rhombohedral LaGaO3 (R-3c), +3.6% biaxial strain in the (0001) plane
functional: AM05
volume: 12.3 Å³/atom
measured: unstrained LaGaO3 (R-3c): volume = 11.91 Å³/atom (diffraction)

AgCuAl2 (Pmmm)
functional: PET-OMAD-S (machine-learned potential)
volume: 14.6 Å³/atom

GeSiCSn (Cc), at 2.5 GPa
functional: r2SCAN
volume: 17.5 Å³/atom

Na2TlPSe4 (I-42m)
functional: PET-OMat-S (machine-learned potential)
volume: 29.5 Å³/atom

Ag2GeS3 (Cmc21)
functional: r²SCAN+SOC
volume: 22.3 Å³/atom
measured: volume = 22.06 Å³/atom (diffraction)

AlB2-type TiB2
functional: OFR2
volume: 8.5 Å³/atom
measured: volume = 8.59 Å³/atom (diffraction)

VIrPb (F-43m)
functional: mBEEF
volume: 19.0 Å³/atom

Cs4TlCl5 (I4), -1.2% uniaxial strain along [100]
functional: LDA
volume: 36.7 Å³/atom

VRu2Zn (P4/mmm)
functional: HSE06
volume: 13.2 Å³/atom

Mo3S3Se2Te (P3m1), +1.6% uniaxial strain along [1-100]
functional: r²SCAN+D3(BJ)
volume: 20.0 Å³/atom

LaNiGe3 (Fmm2)
functional: r2SCAN
volume: 18.8 Å³/atom

LaAuAl (P-62m)
functional: SevenNet-0 (machine-learned potential)
volume: 23.7 Å³/atom